First-principles data

compound  symmetry  system  experiment  functional  remark  result
GdYO2F2  C2/m  -  -  SevenNet-0 (machine-learned potential)  -  shear modulus (Hill average) 55.35 GPa; Young's modulus (Hill average) 143.7 GPa; highest zone-centre vibration of the computed cell 522.9 cm⁻¹; energy of mixing from GdOF and YOF in the R-3m structure 1.565 meV/atom; Poisson's ratio (Hill average) 0.298; longitudinal speed of sound in a polycrystal 5.521 km/s
TiZnGa  P-6m2  -  -  HSE06  without LO-TO splitting  highest zone-center phonon frequency 263 cm-1
WAlS₄  Cmmm  +1.8% shear, axes [100] and [001]  -  optPBE-vdW  -  lowest optical phonon at the zone centre (negative if imaginary) -143.1 cm⁻¹
RuSi₄P₄  P1  -  -  rSCAN  doubtful: it includes the strain energy of another functional's geometry  formation energy -0.4 eV/atom
PtLiAgSb  F-43m  -  -  HSE06  without LO-TO splitting  highest zone-center phonon frequency 295 cm-1
Ta₅Mo  Cmmm  -  -  HSE06  -  density of states within about 0.2 eV of the Fermi level 0.810 states/eV per atom
LaAuO₂  R-3m  external pressure of 12 GPa  -  vdW-DF-C09  -  volume 17 Å³/atom
GaBi  Fm-3m  -  -  PBEsol+D3(BJ)  without LO-TO splitting  highest zone-center phonon frequency 129 cm-1
VRuCo₂  P4/mmm  -  -  BEEF-vdW  without LO-TO splitting  highest zone-center phonon frequency 238 cm-1
SiC  I2₁2₁2₁  -  SiC (51-layer polytype, R3m): volume = 10.34 Å³/atom (diffraction)  vdW-DF2  -  volume 12 Å³/atom
ordered Sr₀.₂₅Ca₀.₇₅Sb₂  Cm  -  -  r²SCAN  -  formation energy -0.7 eV/atom
LiCo2Ge  Fm-3m  -  volume = 11.41 Å³/atom (diffraction)  PET-OMAD-S (machine-learned potential)  -  volume 11 Å³/atom
WMnMoAl  F-43m  at the lattice parameters of WMnFeAl  -  HSE06  -  density of states within about 0.2 eV of the Fermi level 0.419 states/eV per atom; spin polarisation near the Fermi level -90.74 %; largest spin moment on one atom 2.343 μB
CdBeZn₂S₄  P3m1  at the lattice parameters of MgBeZn₂S₄  -  HSE06  -  calculated smallest direct gap 3.092 eV
LaCuPb  P6₃mc  at the lattice parameters of LaAgPb  -  PBEsol  without LO-TO splitting  highest zone-center phonon frequency 129 cm-1
Zr₄Cu₃In  P4/mmm  -  -  SevenNet-0 (machine-learned potential)  -  volume 19 Å³/atom
PtPdSi₄  P4/mmm  external pressure of 5 GPa  -  r²SCAN  -  change in volume -2.992 %
LuCuO2  R-3m  -1% biaxial strain in the (10-10) plane  -  HSE06  -  calculated band gap 3.9 eV
NaCaLuH₆  P-6  external pressure of 10 GPa  -  r²SCAN  -  lowest optical phonon at the zone centre (negative if imaginary) 90.64 cm⁻¹
In₇As₂Bi₅  R3m  at the lattice parameters of In₇As₂Sb₅  -  r²SCAN  -  mean distance to the nearest neighbour 2.747 Å; mean distance from the Bi site to its 4 nearest neighbours 2.831 Å
ordered MgSe₀.₅Te₀.₅  P4/mmm  -  -  PBEsol  -  volume 23 Å³/atom
Hf₂GaSi₃  R-3m  -  -  r²SCAN  -  density 9.138 g/cm³; mean distance to the nearest neighbour 2.680 Å; lattice constant a 5.099 Å; lattice constant c 12.37 Å; mean distance from the Si site to its 6 nearest neighbours 2.544 Å
MgBiO₃  R-3  -  -  PBEsol  -  hole mass (harmonic mean over directions) 1.663 m_e; shear modulus (Hill average) 66.11 GPa; Young's modulus (Hill average) 168.5 GPa; elastic constant C11 223.1 GPa; elastic constant C12 85.71 GPa
SnPbSe₄O₁₂  P-1  -  -  r²SCAN  -  mean electronic relative permittivity 3.695; long-wavelength refractive index (mean over directions) 1.922